First-principles data

SevenNet-l3i5 (machine-learned potential) run on Zr7NbC4 in R3m, rhombohedral (remark: without LO-TO splitting) finished: highest optical phonon frequency at Γ = 601 cm^-1
PBE run on hexagonal MoP, under uniaxial strain of +2.4% in the [11-20] direction finished: theoretical bandgap energy = 0.00 eV; vs observed: unstrained MoP (P-6m2): band gap = 0 eV (a metal, no gap)
LDA run on Janus SnSSe in P3m1, trigonal finished: theoretical bandgap energy = 0.56 eV; vs observed: SnSSe (alloy, P-3m1): band gap = 1.59 eV (nanostructure, diffuse reflectance)
SCAN run on cubic perovskite CsCaCl3 finished: incompressibility = 29 GPa; vs observed: bulk modulus = 25.3 GPa (cubic perovskite, 290 K, high-pressure neutron powder diffraction)
PBE+D3(BJ) run on MgSnO2 in Pm, at 5 GPa finished: average electron effective mass = 0.52 mₑ
PBEsol run on TaZrSi2 in R-3m, -2% biaxial strain in the (0001) plane finished: εzz (z normal to the (0001) plane) = 2.840 %
PBEsol run on As6SSe4Te4, sheet, on the lattice of Sb6SSe4Te4 (remark: doubtful: a control may not isolate what it is meant to, or may not be quite as described) finished: average electron effective mass = 0.18 mₑ
PBE run on FeO in Fm-3m, cubic (remark: doubtful) finished: Poisson's ratio (Voigt–Reuss–Hill average) = 0.390, longitudinal sound speed in the polycrystalline material = 6.448 km/s, shear sound speed (polycrystalline) = 2.735 km/s, Debye temperature derived from elastic moduli = 427.2 K; vs observed: longitudinal speed of sound = 6.35 km/s (rock salt, polycrystal), transverse speed of sound = 3.06 km/s (rock salt, polycrystal), Debye temperature = 493 K (298 K, from elastic constants)
PBE run on Pb2AlTaO6 in P4/mmm, tetragonal, (001)-plane biaxial strain: -0.5% finished: theoretical Eg (direct) = 1.603 eV
PBE+D3(BJ) run on Sb16Te3 in R-3m, rhombohedral, (0001) biaxial strain, ε∥ = +3%, ε⊥ = 0 finished: mean nearest-neighbor separation = 3.002 angstrom, min. Te–1NN distance = 3.054 angstrom, first-shell Te bond distance (max.) = 3.199 angstrom
LDA run on SrRuO3 in I4/mcm, tetragonal finished: electronic DOS in a window of about ±0.2 eV centered on the Fermi energy = 0.671 states/eV per atom, spin polarization around the Fermi energy = -12.65 %, highest spin moment of any atom = 0.761 μB; vs observed: SrRuO3 (perovskite, Pnma): ordered moment = 1.4 μB (for Ru, neutron diffraction)
PET-OMat-S+D3(BJ) (machine-learned potential) run on Ge3SiO8 in P2, monoclinic finished: volume = 9.0 A^3/atom